DFT results

We ran LAK on PtNi3Si4 in Cmmm and found that its density of states N(E) averaged over approximately E$_F$ ± 0.2 eV is 0.276 states/eV per atom.

When monoclinic NbBiFeLiO$_6$ in No. 6 (on the lattice of LiScBiNbO6) is calculated with WC, the density of states N(E) averaged over approximately E$_F$ ± 0.2 eV is 0.115 states/eV per atom, the degree of spin polarisation around E$_F$ is -38.71 % and the maximum local spin moment is 3.945 μ_B.

When MoReS3Se in P3m1 is calculated with TPSS, the density of states N(E) averaged over approximately E$_F$ ± 0.2 eV is 0.466 states/eV per atom, the degree of spin polarisation around E$_F$ is 21.70 % and the maximum local spin moment is 0.488 μ_B.

We ran rev-vdW-DF2 on hexagonal NiSe in P63/mmc and found that its density of states N(E) averaged over approximately E$_F$ ± 0.2 eV is 0.647 states/eV per atom.

When tetragonal GaPb in No. 119 is calculated with PBE+SOC, the density of states N(E) averaged over approximately E$_F$ ± 0.2 eV is 0.495 states/eV per atom and the avg. Fermi velocity v$_F$ is 10.56 10⁵ m/s.

We ran GGA-PBE on hexagonal RuSi in No. 194 and found that its density of states N(E) averaged over approximately E$_F$ ± 0.2 eV is 0.536 states/eV per atom, its avg. Fermi velocity v$_F$ is 2.294 10⁵ m/s and its energy per atom referenced to the P213 structure is 239.8 meV atom⁻¹.

When LiFe2ZnAs2 in P4mm (+1% uniaxial strain along [001]) is calculated with SCAN, the density of states N(E) averaged over approximately E$_F$ ± 0.2 eV is 0.490 states/eV per atom.

When SnTe in Pnma is calculated with LDA (VWN), the density of states N(E) averaged over approximately E$_F$ ± 0.2 eV is 0.026 states/eV per atom.

When rhombohedral MoZrC$_2$ in No. 166 (-3.6% uniaxial strain along [0001], other dimensions held) is calculated with optB88-vdW, the density of states N(E) averaged over approximately E$_F$ ± 0.2 eV is 0.347 states/eV per atom, the avg. Fermi velocity v$_F$ is 4.847 10⁵ m/s, the E(ε) − E(0) is 25.17 meV atom⁻¹ and the uniaxial normal stress (compression negative) is -20.00 GPa.

We ran GGA-PBEsol on Pt and found that its density of states N(E) averaged over approximately E$_F$ ± 0.2 eV is 1.782 states/eV per atom, its avg. Fermi velocity v$_F$ is 4.320 10⁵ m/s, its G$_H$ is 63.27 GPa, its Young's modulus E in the Hill approximation is 176.7 GPa, its elastic stiffness coefficient c$_{11}$ is 350.6 GPa and its elastic stiffness coefficient c$_{12}$ is 251.7 GPa. As measured, it has a shear modulus of 64 GPa (fcc), a Young's modulus of 168 GPa (fcc), a C11 of 346.7 GPa (fcc, 298 K) and a C12 of 245.8 GPa (single crystal, 300 K, inelastic X-ray scattering).

We ran r2SCAN+D4 on trigonal AlGaNAs in No. 156 and found that its density of states N(E) averaged over approximately E$_F$ ± 0.2 eV is 0.093 states/eV per atom.

When cubic RbCs$_3$ in No. 225 (-2% biaxial strain in the (111) plane) is calculated with r²SCAN, the density of states N(E) averaged over approximately E$_F$ ± 0.2 eV is 0.988 states/eV per atom and the avg. Fermi velocity v$_F$ is 4.616 10⁵ m/s.

When a sheet of MnPTe3 is calculated with rSCAN, the density of states N(E) averaged over approximately E$_F$ ± 0.2 eV is 0.776 states/eV per atom, the degree of spin polarisation around E$_F$ is -23.58 % and the maximum local spin moment is 2.894 μ_B.

We ran rSCAN on Te in Pm-3m (+2% biaxial strain in the (001) plane) and found that its density of states N(E) averaged over approximately E$_F$ ± 0.2 eV is 0.572 states/eV per atom, its avg. Fermi velocity v$_F$ is 15.22 10⁵ m/s and its mean in-plane normal stress in the tension-positive convention is 1.943 GPa.

We ran r²SCAN on cubic GeNiSi in No. 216 (+2% biaxial strain in the (001) plane) and found that its density of states N(E) averaged over approximately E$_F$ ± 0.2 eV is 0.306 states/eV per atom and its avg. Fermi velocity v$_F$ is 7.647 10⁵ m/s.

We ran GGA-PBEsol on hexagonal Sn in No. 194 (remark: doubtful) and found that its density of states N(E) averaged over approximately E$_F$ ± 0.2 eV is 0.064 states/eV per atom.